We ran PBE on orthorhombic ZrMoCu6 (space group Pmm2, orthorhombic) and found that its energy of formation is 0.1 eV/atom.
We ran r2SCAN on cubic Co9S8 (space group Fm-3m, cubic) and found that its density of states within about 0.4 eV of the Fermi level is 0.410 states/eV per atom.
We ran PBEsol on orthorhombic Ag3CuNi2Sn2 (space group Amm2, orthorhombic) and found that its volume is 16 Å³/atom.
We ran r2SCAN on half-Heusler TiCoSb (+1.2% uniaxial strain along [110]) (remark: without LO-TO splitting) and found that its top optical phonon is 260 cm-1. Experimentally, unstrained TiCoSb (half-Heusler, F-43m) has a highest zone-centre phonon of 264 cm⁻¹ (300 K, Raman spectroscopy).
When rhombohedral Ta2Nb2WSi5 (space group R-3m, rhombohedral) is calculated with PBEsol, the density of states within about 0.2 eV of the Fermi level is 0.631 states/eV per atom.
When monoclinic TaSi2CGe2 (space group Cm, monoclinic) is calculated with PET-OMAD-S (machine-learned potential), the lowest optical phonon at the zone centre (negative if imaginary) is 62.54 cm⁻¹.
We ran PET-OMat-S (machine-learned potential) on orthorhombic LiSbSe2 (space group Cmme, orthorhombic) and found that its bulk modulus is 47 GPa.
We ran MACE-MPA-0 (machine-learned potential) on orthorhombic V2NbTa2C5 (space group Immm, orthorhombic) (+2.4% uniaxial strain along [010]) and found that its energy relative to the unstrained cell is 10.39 meV/atom and its uniaxial stress, positive in tension is 12.80 GPa.